SrPdIn intermetallic (space group P-6m2) by SevenNet-l3i5 (machine-learned potential) (remark: doubtful: it relaxed to a cell whose proportions differ from the given one's by over 8%) → shear modulus (Hill average) 14.59 GPa, Young's modulus (Hill average) 39.35 GPa, elastic constant C11 90.03 GPa, elastic constant C12 61.16 GPa, elastic constant C13 34.38 GPa, elastic constant C33 33.99 GPa
Li2Ga2S3Se (space group C2) by SevenNet-0 (machine-learned potential) → shear modulus (Hill average) 18.02 GPa, Young's modulus (Hill average) 46.38 GPa, Poisson's ratio (Hill average) 0.287, longitudinal speed of sound in a polycrystal 4.346 km/s, transverse speed of sound in a polycrystal 2.377 km/s, elastic Debye temperature 284.4 K
hafnium titanium aluminum boride HfTi2AlB (space group P4/mmm) by PET-OMat-S (machine-learned potential) → shear modulus (Hill average) 90.93 GPa, Young's modulus (Hill average) 220.7 GPa, elastic constant C11 274.9 GPa, elastic constant C12 56.68 GPa, elastic constant C13 46.20 GPa, elastic constant C33 307.1 GPa
Cd2GeS4 (space group I-42m) by MACE-MPA-0 (machine-learned potential) → shear modulus (Hill average) 12.12 GPa, Young's modulus (Hill average) 32.06 GPa, elastic constant C11 43.04 GPa, elastic constant C12 21.82 GPa, elastic constant C13 26.29 GPa, elastic constant C33 35.48 GPa
Pd5Ag4 intermetallic (space group I4/mmm) by EAM (force field) → shear modulus (Hill average) 39.20 GPa, Young's modulus (Hill average) 108.0 GPa, elastic constant C11 208.7 GPa, elastic constant C12 94.56 GPa, elastic constant C13 132.8 GPa, elastic constant C33 178.9 GPa
Cd3ZnHgSe4Te (space group Cm) by Stillinger-Weber (force field) → shear modulus (Hill average) 26.79 GPa, Young's modulus (Hill average) 68.99 GPa, highest zone-centre vibration of the computed cell 297.0 cm⁻¹, energy of mixing from Cd3Hg2Se4Te and Cd3Zn2Se4Te in the Cm structure 1.542 meV/atom, Poisson's ratio (Hill average) 0.288, longitudinal speed of sound in a polycrystal 3.800 km/s
zirconium platinum silicide ZrPtSi (space group Pnma) by PET-OMAD-S (machine-learned potential) → shear modulus (Hill average) 93.28 GPa, Young's modulus (Hill average) 238.2 GPa, Poisson's ratio (Hill average) 0.277, longitudinal speed of sound in a polycrystal 5.281 km/s, transverse speed of sound in a polycrystal 2.933 km/s, elastic Debye temperature 385.6 K
rock-salt rubidium chloride (space group Fm-3m) by DFT-r2SCAN → shear modulus (Hill average) 8.35 GPa, Young's modulus (Hill average) 21.50 GPa, elastic constant C11 40.70 GPa, elastic constant C12 4.97 GPa, elastic constant C44 4.74 GPa, Poisson's ratio (Hill average) 0.288 [observed: shear modulus = 7.8 GPa, Young's modulus = 21 GPa (cubic, polycrystal, 293 K), C11 = 36.589 GPa (NaCl type, single crystal, 298 K), C12 = 6.3 GPa (295 K), C44 = 4.75 GPa (single crystal, 222 K), Poisson's ratio = 0.29 (cubic, polycrystal, 293 K)]